First-principles data

orthorhombic RuCoNiPt2Al5 (Amm2) by DFT (PBE) → ΔHf -0.8 eV per atom
orthorhombic InGaAlAs3 (Imm2) by PBEsol+D3 (remark: doubtful: it includes the strain energy of another functional's geometry) → ΔHf -0.3 eV per atom
CdHfO3 (R3c) by SevenNet-l3i5 (machine-learned potential) → ΔHf -2.5 eV per atom
trigonal TaNbN2 (P31m) by DFT (PBE) → ΔHf -1.2 eV per atom
triclinic YTaBr7Cl (P1) by SevenNet-l3i5+D3(BJ) (machine-learned potential) → ΔHf -1.5 eV per atom
monoclinic InGa5N6 (Cm) by PET-MAD-S 1.6 (machine-learned potential) → ΔHf -0.6 eV per atom
AlVRe2 (F-43m) by PET-OMAD-S (machine-learned potential) → ΔHf -0.1 eV per atom
SnSe2 (I-42d) by PBE+D3(BJ) (remark: doubtful: it includes the strain energy of another functional's geometry) → ΔHf -0.3 eV per atom; vs observed: SnSe2 (P-3m1): formation enthalpy -124.7 kJ/mol (298 K)
monoclinic YScIn2N4 (Cm) by SevenNet-0 (machine-learned potential) → ΔHf -0.8 eV per atom
orthorhombic TaWMo (Fmm2) by DFT (PBEsol) → ΔHf -0.1 eV per atom
orthorhombic KLaC2O6 (Pmn2_1) by DFT (PBEsol) → ΔHf -2.2 eV per atom
monoclinic CoMoS2Se2 (Cm), 2D sheet, layer number N = 1 by rev-vdW-DF2 → ΔHf -0.4 eV per atom
monoclinic Zr3S4Se2 (C2/m) by PBE+D3(BJ) → ΔHf -1.6 eV per atom
3R-gallium selenide by PET-OMat-S+D3(BJ) (machine-learned potential) → ΔHf -0.6 eV per atom; vs observed: GaSe (P-6m2): formation enthalpy -159 kJ/mol, or -0.824 eV/atom (298 K)
monoclinic TiVSnS6 (Cm) by PBE+D3(BJ) → ΔHf -0.9 eV per atom
L12 AgPt3 by DFT (PBEsol) → ΔHf 0.0 eV per atom
rhombohedral Sc2Se2Te (R-3m) by optB86b-vdW (remark: doubtful: it includes the strain energy of another functional's geometry) → ΔHf -1.5 eV per atom
Ta2NbN3 (P-6) by MACE-MPA-0 (machine-learned potential) → ΔHf -1.0 eV per atom
monoclinic Cd3HgCl5Br3 (Cm), 2D sheet, layer number N = 1 by PBEsol+D3(BJ) (remark: doubtful: it includes the strain energy of another functional's geometry) → ΔHf -1.0 eV per atom
chalcopyrite CuInSe2 (I-42d) by DFT (PBE) (remark: doubtful: it includes the strain energy of another functional's geometry) → ΔHf -0.4 eV per atom; vs observed: formation enthalpy -200 kJ/mol
tetragonal calcium tungstate by DFT (PBEsol) (remark: doubtful: it includes the strain energy of another functional's geometry) → ΔHf -2.8 eV per atom; vs observed: formation enthalpy -392.5 kcal/mol (298 K)
monoclinic MgZn5O6 (C2) by revPBE+D3(BJ) (remark: doubtful: it includes the strain energy of another functional's geometry) → ΔHf -1.6 eV per atom
orthorhombic GeSc2Se3S (Imm2) by DFT (PBE) → ΔHf -1.2 eV per atom
monoclinic Bi2Sb6SeSTe10 (Pm) by PET-OMAD-S+D3(BJ) (machine-learned potential) → ΔHf -0.2 eV per atom